DFT results

At the rVV10 level, a sheet of Nb4GeSe8 in C2/m (2 layers) shows a cleavage energy E$_{cl}$ of 0.5 J/m².
At the RS-DDH level, a Bi-on-Sb substitution in Sb$_2$VO$_5$ in No. 2 (1 in every 8 substituted) (remark: doubtful) shows a calculated maximum gap around the Fermi energy of 3.150 eV.
At the r2SCAN level, a neutral B vacancy in Sc2NbB6 in P6/mmm (27-atom cell, from the pure elements) shows a formation energy of 3.8 eV.
At the WC level, a neutral Bi-site vacancy in Sr-In-Bi compound SrInBi$_2$ in No. 123 (32-atom host supercell) shows a density of states within about 0.4 eV of the Fermi energy of 0.475 states/eV per atom.
According to HISS, ZrMoSe$_3$Te in No. 156 has a density of states within about 0.4 eV of the Fermi energy of 0.223 states/eV per atom.
At the r2SCAN+rVV10 level, a P-on-Se substitution in Te$_2$Se in No. 160 (1 in every 16 substituted) (remark: doubtful: it includes the strain energy of another functional's geometry) shows a ΔE$_{sub}$ of 1.4 eV.
At the AM05 level, Ni12ZnSb3 in P4/mmm (remark: doubtful: it includes the strain energy of another functional's geometry) shows an E$_f$ of -0.2 eV/atom.
According to optB88-vdW, a W-on-Sc substitution in scandium zirconium telluride (ScZrTe) in No. 129 (1 in every 8 substituted) has a density of states within about 0.4 eV of the Fermi energy of 0.764 states/eV per atom.
According to PET-MAD-S 1.6 (machine-learned potential), Nb substituting for Mo (site 1 of 3) in Ti5Mo3N4 in Pmm2 (1 in 6) has a ΔE$_{sub}$ of -0.8 eV.
According to LDA, BaCaMgMoO$_6$ in No. 216 has an atomic volume of 12 Å^3/atom.
At the MACE-MPA-0 (machine-learned potential) level, Ba2IrCuS6 in I4/m shows an E$_f$ of -0.9 eV/atom.
At the r2SCAN level, the (100) surface of Co3Pt4Ni in I4/mmm (5.7 Å film) shows an E$_{surf}$ of 2.2 J/m².
According to r2SCAN+SOC, the Pt-Cu-Al compound PtCuAl in No. 216 has an E$_f$ of -0.5 eV/atom.
According to LDA, the (110) surface of Sc-Ni-Ga compound Sc$_3$Ni$_2$Ga in No. 123 (11.2 Å thick film) (remark: doubtful: it includes the strain energy of another functional's geometry) has an E$_{surf}$ of 1.5 J/m².
At the HSE06 level, the (100) surface of RbCa2Cl5 in Immm (8.4 Å film) shows a calculated lowest direct bandgap of 5.794 eV.
According to PBEsol, In$_5$N$_3$P$_2$ in No. 160 has a density of states within about 0.2 eV of the Fermi energy of 0.074 states/eV per atom, a polycrystalline shear modulus in the Voigt-Reuss-Hill approximation of 36.06 GPa, a Hill-averaged Young's modulus of 95.90 GPa, a c$_{11}$ of 146.1 GPa, a c$_{12}$ of 65.92 GPa and a c$_{13}$ of 60.40 GPa.
At the r2SCAN level, the (100) surface of SrMgPtGa2 in Imm2 (6.5 Å film) shows an average nearest-neighbor distance of 2.657 Å, a distance between the top and bottom atomic planes of the slab of 4.406 Å and a shortest nearest-neighbor distance of 2.445 Å.
At the r2SCAN level, a neutral Hf-site vacancy (site 3 of 3) in Hf-Co-Pd compound Hf$_5$Co$_4$Pd in No. 123 (40-atom host supercell) shows a mean outward relaxation of the nearest neighbours around the defect of -0.008 Å and a max. displacement of host atoms of 0.203 Å.
At the BEEF-vdW level, a Mo-on-Fe substitution in Mn-Fe compound MnFe in No. 187 (1 in every 18 substituted) shows a density of states within about 0.4 eV of the Fermi energy of 1.333 states/eV per atom.
According to PBEsol, Ni10SiGe in P-1 has a D$_{calc}$ of 9.017 g/cm3, an average nearest-neighbor distance of 2.427 Å, a lattice constant a of 4.218 Å, a unit-cell edge length b of 5.543 Å, a c lattice constant of 6.041 Å and an average distance between Si and its 12 nearest neighbours of 2.450 Å.
According to r2SCAN+rVV10, the (110) surface of Mn-Co compound MnCo$_4$ in No. 87 (7.7 Å thick film) has a vacuum work function of 4.6 eV.
According to PBEsol, the (001) surface of MgScGa in Pnma (12.4 Å film) has a calculated bandgap of 0.0 eV.
At the PBEsol+D3(BJ) level, a neutral Cu-on-Ga antisite in CuGaSi$_2$O$_6$ in No. 146 (40-atom host supercell) shows a calculated maximum gap around the Fermi energy of 1.471 eV and a calculated energy gap between occupied and unoccupied states of 0.000 eV.
According to r2SCAN, Ag2InGaSeTe3 in P1 has an atomic volume of 31 Å^3/atom.
According to rVV10, beta-V2O5 in P21/m has a lattice constant a of 6.363 Å, a unit-cell edge length b of 3.567 Å and a c lattice constant of 7.185 Å. In experiments on it, a = 7.102, b = 3.567, c = 6.274 Å (powder X-ray diffraction, on the paper's own axes).
According to PBEsol, RhPd2In6 in P-3m1 has an atomic volume of 21 Å^3/atom.
At the HSE03 level, Cs2VF4 in I4/mmm (remark: not the ground state) shows a largest local spin magnetic moment μ$_{spin}$ of 2.441 μB.
According to r2SCAN, Ba$_3$SrSe$_3$Te in No. 47 has a S-wave velocity of the polycrystalline material of 2.157 km s⁻¹ and a Debye temperature Θ$_D$ from the average sound velocity of 213.8 K.
According to WC, the (110) surface of sodium lithium rhodium hydride (Na$_2$LiRhH$_6$) in No. 225 (10.2 Å thick film) (remark: doubtful: it includes the strain energy of another functional's geometry) has an E$_{surf}$ of 0.6 J/m².
According to r2SCAN, a neutral Sb-on-Al antisite (next to 2 As and 2 Sb) in Al$_3$AsSb$_2$ in No. 119 (54-atom host supercell) has a mean outward relaxation of the nearest neighbours around the defect of 0.241 Å and a max. displacement of host atoms of 0.418 Å.
At the r2SCAN+rVV10 level, a sheet of CoS2O6F2 in P-3 (2 layers) shows an E$_{vac}$ − E$_{CBM}$ of 4.6 eV.
According to rev-vdW-DF2, a neutral Zn-site vacancy in Ba-Zn-Al compound BaZnAl$_3$ in No. 107 (45-atom host supercell) has a density of states within about 0.4 eV of the Fermi energy of 0.370 states/eV per atom.